DFT results

orthorhombic Lu4PdGe8 (#25) by GGA-PBEsol -> DOS within ~0.4 eV of EF 0.351 states/eV per atom
trigonal TiSnS3Se (#156) by rev-vdW-DF2 -> unit cell dimension a 3.581 angstrom, lattice parameter c 11.76 angstrom, density 4.345 g/cc, mean nearest-neighbour (NN) spacing 2.528 angstrom
InCo3BiS2 (R-3m), -1.5% biaxial strain in the (0001) plane by MACE-MPA-0 (machine-learned potential) -> volume 16.3 Å³ per atom
orthorhombic ordered Mg0.5Zn0.5O (#51), -2% biaxial strain in the (100) plane by PBE+D3(BJ) -> calculated minimum direct band gap 2.467 eV; vs lab value: Mg0.5Zn0.5O (alloy, P63mc): band gap 4.5 eV (film)
InN (indium nitride) by HSE03 -> calculated electronic band gap 0.54 eV; vs lab value: band gap 0.7 eV (wurtzite, 298 K, approximate)
ordered W0.5Mo0.5Te2, free-standing 2D crystal by GGA-PBEsol (remark: doubtful) -> CBM effective mass 0.47 mₑ
cubic InTe (indium monotelluride) (#221) by PBE+D3(BJ) -> volume 27.5 Å³ per atom; vs lab value: InTe (Fm-3m): volume 29.22 Å³/atom (diffraction)
tetragonal ordered CdSe0.4Te0.6 (#119), at 3 GPa by GGA-PBEsol -> hole effective mass (harmonic mean over directions) 0.167 mₑ